Simulation summary

A neutral C vacancy (next to 1 Ge and 3 Si) in GeSi2C3 (P3m1) (24-atom cell) was studied in PBE0@PBE, where its calculated E_LUMO − E_HOMO equals 0.879 eV.
Bi_Ti (site 1 of 2) in orthorhombic O8Ti3W (Cmmm) (1 in 6) was studied in DFT (PBE), where its lattice parameter along the a axis equals 6.658 Å, its b lattice parameter equals 6.840 Å, its c equals 6.129 Å, its average of the 6 shortest interatomic distances from the doping site equals 2.293 Å and its volume change per atom equals 6.524 %.
V_Cd (q = 0) in tetragonal CdTe2Zn (P-4m2) (32-atom cell) was studied in DFT (PBEsol) (remark: doubtful: the moment doesn't fit the electron count, so bands are partly filled on this k-mesh), where its net spin magnetic moment per cell equals 0.620 μ_B and its largest on-site spin moment equals 0.046 μ_B.
orthorhombic Ag2MgPbPt2 (Imm2) was studied in DFT-LDA, where its volumetric mass density equals 12.79 g/cm3, its average nearest-neighbor distance ⟨dNN⟩ equals 2.780 Å, its mean Pb–neighbor distance (16 nearest neighbors) equals 3.179 Å and its mean Mg–neighbor distance (16 nearest neighbors) equals 3.177 Å.
V_Al (q = 0) (site 1 of 3) in trigonal Al3GaN4 (P3m1) (under +3% of biaxial strain in the (0001) plane, 32-atom cell, from the pure elements) was studied in DFT (PBEsol), where its energy of formation equals 8.86 eV.
Within DFT-LDA, a two-dimensional crystal of tetragonal Ni2SSe (P4mm) (5 layers) is found to have an electronic DOS in a window of about ±0.2 eV centered on the Fermi energy of 1.200 states/eV per atom.
a (010)-oriented monoclinic O2PbZn surface (P2_1/m) (16.5 Å film) was studied in SCAN (remark: doubtful: the cells may differ in a second way, such as a distortion that only some of them made, so their differences needn't come from the stated change), where its calculated minimum vertical band gap equals 2.090 eV.
Within r²SCAN+D3(BJ), trigonal S4TiZr (P-3m1) is found to have a lattice parameter along the a axis of 3.549 Å and a c of 11.52 Å.
In the lab, O3W (P4/nmm) shows a volume of 13.83 Å³/atom (diffraction). Within CHGNet 0.3.0 (machine-learned potential), tetragonal O3W (P4/nmm) is found to have a cell volume per atom of 14.5 Å^3/atom.
In the lab, GaSe (P63/mmc) shows a volume of 24.24 Å³/atom (diffraction). 3R-GaSe was studied in DFT-LDA, where its cell volume per atom equals 23.7 Å^3/atom.
trigonal S3SeW2 (P3m1) was studied in PBE+D3(BJ), where its lattice parameter along the a axis equals 3.184 Å and its c equals 12.30 Å.
Within PBE+D3(BJ), monoclinic In6S3Se2Te (Cm) is found to have a hole effective mass mh* harmonically averaged over directions of 0.155 m_0, an arithmetic mean of the Voigt and Reuss shear moduli of 14.38 GPa, a Hill Young's modulus EH of 36.66 GPa, a highest phonon frequency at q = 0 for the cell used in the calculation of 266.1 1/cm, an alloy formation enthalpy from the R3m parent compounds In2SeS and In2TeS of -0.852 meV atom⁻¹ and a Poisson's ratio (Hill) of 0.274.
Pb_In in tetragonal InN4Y3 (I4/mmm) (1 in 4) was studied in DFT (PBEsol), where its calculated E_LUMO − E_HOMO equals 0.000 eV.
Within SCAN, monoclinic N8Pb3Si3 (C2) (remark: doubtful: it includes the strain energy of another functional's geometry) is found to have a formation energy of 0.03 eV atom⁻¹.
Hf_Ta (q = 0) in cubic C4HfTa3 (Pm-3m) (32-atom cell, from the pure elements) was studied in DFT (PBEsol) (remark: doubtful: it includes the strain energy of another functional's geometry), where its energy of formation equals -0.91 eV.
Within DFT (PBE), GeSi4C (Imm2) is found to have an electronic DOS in a window of about ±0.2 eV centered on the Fermi energy of 0.044 states/eV per atom.
Within DFT (PBE), rhombohedral O14SnTi3Y4 (R-3m) is found to have a cell volume per atom of 12.3 Å^3/atom.
Within SevenNet-0 (machine-learned potential), Rh3Co2Ru7 (P-62m) is found to have an arithmetic mean of the Voigt and Reuss shear moduli of 46.28 GPa, a Hill Young's modulus EH of 129.7 GPa, a highest phonon frequency at q = 0 for the cell used in the calculation of 238.4 1/cm, an alloy formation enthalpy from the P-6m2 parent compounds RhCo3 and RhRu3 of 54.83 meV atom⁻¹, a Poisson's ratio (Hill) of 0.401 and a speed of sound (longitudinal, polycrystalline) of 4.936 km s⁻¹.
Experiment gives undoped Bi4PbTe7 (P-3m1) a band gap of 0.2 eV. Pb_Bi (q = 0) (site 1 of 2) in kochkarite (Bi4PbTe7) (36-atom cell) was studied in PBE+D3(BJ), where its calculated max. energy gap near EF equals 0.326 eV and its calculated E_LUMO − E_HOMO equals 0.000 eV.
A vanadium substitutional on titanium in trigonal S4SnTi (P-3m1) (1 in 4) was studied in r²SCAN+rVV10, where its largest on-site spin moment equals 1.168 μ_B.
Within DFT (PBEsol), a two-dimensional crystal of PtSeTe (remark: doubtful) is found to have an electron affinity χ of 3.85 eV.
a (100)-oriented orthorhombic CoNiSi2 surface (Pmn2_1) (4.7 Å film) was studied in PET-OMat-S (machine-learned potential), where its surface formation energy equals 1.88 J/m2.
Within GW (G0W0@PBE), Al4AsP3 (P-43m) is found to have a calculated VBM–CBM gap of 1.93 eV.
rhombohedral Pd3Si2Ti2 (R3m) was studied in PET-OMat-S (machine-learned potential), where its arithmetic mean of the Voigt and Reuss shear moduli equals 21.58 GPa, its Hill Young's modulus EH equals 61.03 GPa, its c11 equals 204.2 GPa, its c12 equals 152.5 GPa, its c13 equals 95.81 GPa and its c33 equals 104.1 GPa.